Simulation summary

crystal & space group & case & theory & result & experiment \\
\hline
rock-salt CaS & No. 225 & at p = 1 GPa & DFT (PBEsol) & lattice parameter a 5.602 Å; density 2.725 g/cm3; nearest-neighbor distance averaged over all atoms 2.801 Å; distance from calcium to the closest atom in its first coordination shell 2.801 Å; maximum first-shell bond length around calcium 2.801 Å; relative change in volume ΔV/V0 -1.565 % & CaS (Fm-3m) at ambient pressure: a = 5.695 Å (powder, 298 K); CaS (oldhamite, cubic, Fm-3m) at ambient pressure: density = 2.59 g/cm³ \\
macedonite (PbTiO3) & - & - & DFT (PBEsol) & bulk modulus B 74 GPa & bulk modulus = 88 GPa (tetragonal perovskite, single crystal, Brillouin light scattering) \\
Ir-Rh-Ag compound Ir2RhAg & No. 156 & - & r2SCAN meta-GGA & N(E) within ~0.2 eV of EF 0.942 states/eV per atom; mean Fermi velocity ⟨vF⟩ 4.672 10⁵ m/s; Hill-averaged shear modulus GH 102.2 GPa; VRH Young's modulus 269.4 GPa; C11 486.2 GPa; C12 170.7 GPa & - \\
scandium indium carbide (Sc3InC) & No. 221 & keeping the Ti3InC lattice & DFT-LDA & Hill-averaged shear modulus GH 139.7 GPa; VRH Young's modulus 349.5 GPa; C11 461.3 GPa; C12 120.0 GPa; C44 122.2 GPa; Poisson's ratio (Voigt–Reuss–Hill average) 0.251 & - \\
KYSe2 & R-3m & - & r2SCAN meta-GGA & atomic volume 29 Å^3/atom & - \\
otavite (CdCO3) & R-3c & - & HSE06@PBE & calculated minimum direct band gap 5.494 eV & - \\
rubidium silver bromide (Rb3AgBr4) & No. 221 & - & DFT (PBE) & Hill-averaged shear modulus GH 6.81 GPa; VRH Young's modulus 17.67 GPa; largest normal-mode wavenumber at the simulation cell's Brillouin-zone center 110.6 cm-1; Poisson's ratio (Voigt–Reuss–Hill average) 0.298; longitudinal acoustic velocity (polycrystalline average) 2.536 km/s; aggregate shear-wave velocity VS 1.359 km/s & - \\
half-Heusler ScPdSb & No. 216 & - & DFT (PBEsol) & lattice parameter a 6.294 Å; density 7.276 g/cm3; nearest-neighbor distance averaged over all atoms 2.725 Å & - \\